We ran r2SCAN+rVV10 on CdNdOBr₃ (P3̄m1) (remark: 4f moments left out) and found that its net magnetization is 0.00 μ_B/atom.
When Cu₂La₂NaBr₂ (P6̄m2) is calculated with DFT (r2SCAN), the cell volume per atom is 26.6 A^3/atom.
We ran DFT (r2SCAN) on SrGa₂O₄ (strontium gallate) (Pnma) and found that its electron density-of-states effective mass is 0.31 m0, its electron effective mass in the lightest direction is 0.27 m0, its heaviest principal electron mass is 0.36 m0, its splitting between the lowest and next conduction bands at the conduction band minimum is 1.47 eV, its hole density-of-states effective mass is 5.95 m0 and its minimum eigenvalue of the hole effective-mass tensor is 3.52 m0.
We ran DFT (r2SCAN) on KB₄N₄ (P6̄m2) and found that its net magnetization is 0.00 μ_B/atom.
When AlGe2HTe (P3m1) is calculated with r2SCAN+rVV10, the ρ is 4.24 g cm⁻³, the energy relative to competing phases is 52 meV/atom and the crystal binding energy relative to isolated atoms is 3.49 eV/atom.
We ran r2SCAN+rVV10 on CsSbSe2 (C2/c) and found that its cell volume per atom is 39.7 A^3/atom. When CsSbSe2 (P21/c) is measured, the volume is 35.65 Å³/atom (diffraction).
When chalcopyrite CdSiAs2 (I-42d) is calculated with DFT (r2SCAN), the net magnetization is 0.00 μ_B/atom.
When WOBr₃ (tungsten(V) oxytribromide) (C2/m) is calculated with DFT (r2SCAN), the heat of formation is -1.09 eV/atom. As measured, WOBr3 (phase not stated) has a formation enthalpy of -1.09 eV/atom (single crystal).
We ran DFT (PBEsol) on ZnRh₂H₂ (Imm2) and found that its net magnetization is 0.00 μ_B/atom.
We ran DFT (r2SCAN) on Ti₂Si (I4/mcm) and found that its cell volume per atom is 15.4 A^3/atom.
When CN (Pnnm) is calculated with time-dependent LDA, the main EELS peak energy (TDDFT) is 32.9 eV.
When Cr₂GeSe₄ (C2/m) is calculated with r2SCAN+rVV10, the cell volume per atom is 21.3 A^3/atom.
When MgNbC2O5 (C2/m) is calculated with r2SCAN+rVV10, the ρ is 3.23 g cm⁻³, the energy relative to competing phases is 276 meV/atom and the crystal binding energy relative to isolated atoms is 6.25 eV/atom.
We ran an independent-particle absorption spectrum (r2SCAN+D4, shifted to HSE06's gap) on NbBr₄ (niobium(IV) bromide) (C2/m) (remark: by direct transitions alone, 0.54 eV above the indirect gap) and found that its absorption onset (α = 1 μm⁻¹) is 2.33 eV.
When half-Heusler BiCoZr is calculated with DFT (r2SCAN), the cell volume per atom is 19.7 A^3/atom.
When Ce₂SbON (Cmme) is calculated with DFT (r2SCAN), the net magnetization is 0.00 μ_B/atom.